We ran PET-OMat-S (machine-learned potential) on zinc blende indium monoantimonide (+2% equibiaxial strain in (001)) and found that its volume is 37.1 Å³ per atom. Experiment gives unstrained InSb (F-43m) a volume of 33.98 Å³/atom (diffraction).
We ran r²SCAN+rVV10 on rhombohedral trinickel disulphide and found that its volume is 13.0 Å³ per atom. When it is measured, the volume is 13.50 Å³/atom (diffraction).
We ran CHGNet 0.3.0 (machine-learned potential) on SnGe2Se2Te (space group P3m1) (+1.5% uniaxial strain along [11-20]) and found that its volume is 26.5 Å³ per atom.
We ran DFT (PBEsol) on BaNiSTe (space group Pmm2, orthorhombic) (pressurized to 2 GPa) and found that its volume is 23.8 Å³ per atom.
We ran GFN1-xTB (tight binding) on ordered Ga₀.₅Al₀.₅As (space group Cm, monoclinic) (ε_[100] = +1.6%, uniaxial) and found that its volume is 23.0 Å³ per atom.
We ran PET-OMAD-S (machine-learned potential) on BiGaH6 (space group Fm-3m) and found that its volume is 14.0 Å³ per atom.
We ran PET-OMAD-S+D3(BJ) (machine-learned potential) on zinc silicon nitride (space group R3̄m, rhombohedral) and found that its volume is 8.3 Å³ per atom.
When CdHgSTe (space group P3m1, trigonal) (+2% equibiaxial strain in (0001)) is calculated with PET-OMat-S (machine-learned potential), the volume is 32.3 Å³ per atom.